Calculated properties

Calculations on Ti6BAs2 [P-62m] with PBEsol yield a formation energy of -0.87 eV/atom. Calculations on Ti8Mo2NiPd [I4/mmm] with HSE06 yield a density of states within about 0.4 eV of the Fermi level of 1.000 states/eV per atom. With PBEsol, we obtain for Zr2CS [R3m] a volume of 15.0 Å³/atom. When Zr2CS (P63/mmc) is measured, the volume is 15.12 Å³/atom (diffraction). Calculations on epsilon-Bi2O3 (+1.5% biaxial strain in the (100) plane) with r²SCAN (remark: doubtful: two programs disagree under PBEsol) yield a lattice constant a of 5.029 Å. In experiments on Bi2O3 (Pccn), a = 4.955, b = 12.73, c = 5.585 Å (293 K, diffraction, on the paper's own axes). Calculations on AgCuSn [Pmc2_1] with PET-OMat-S (machine-learned potential) yield a formation energy of 0.11 eV/atom. With PBEsol+DMFT, we obtain for TiPd2In [Fm-3m] a theoretical band gap of 0.00 eV. Calculations on BaSiF6 [R-3m] with r²SCAN yield a volume of 13.0 Å³/atom. As measured, it has a volume of 13.08 Å³/atom (diffraction). With N12-SX, we obtain for NaTlSe2 [R-3m] a theoretical band gap of 0.75 eV. With HSE06, we obtain for Zr4Fe2Pt2Bi3Sb [C2] (remark: without LO-TO splitting) a highest zone-center phonon of 248 cm-1. Calculations on BaAg2SiTe4 [I222] with SCAN (remark: doubtful: it includes the strain energy of another functional's geometry) yield a formation energy of -0.58 eV/atom. Calculations on double perovskite Sr2AlNbO6 (+1.6% uniaxial strain along [110], other dimensions held) with PBEsol yield a static dielectric constant of 31.0. In the lab, unstrained Sr2AlNbO6 (Fm-3m) shows a static permittivity of 25 (ceramic, microwave frequency). With DD-r²SCANH, we obtain for InAl2S3 [C2/m] a theoretical smallest direct gap of 3.118 eV. Calculations on BaMnSO [P2_1/m] (+2% biaxial strain in the (010) plane, other dimensions held) with r²SCAN yield a theoretical band gap of 2.02 eV. With r²SCAN, we obtain for Y2BiSbO8 [Cmmm] an elastic Debye temperature of 467.9 K. With MACE-MPA-0 (machine-learned potential), we obtain for A15 V3Au (+2.4% biaxial strain in the (001) plane) a lowest optical phonon at the zone centre (negative if imaginary) of 68.90 cm⁻¹. With HSE06, we obtain for Cd5SSe2Te2 [R3m] (on the lattice of Hg5SSe2Te2) a theoretical smallest direct gap of 0.972 eV.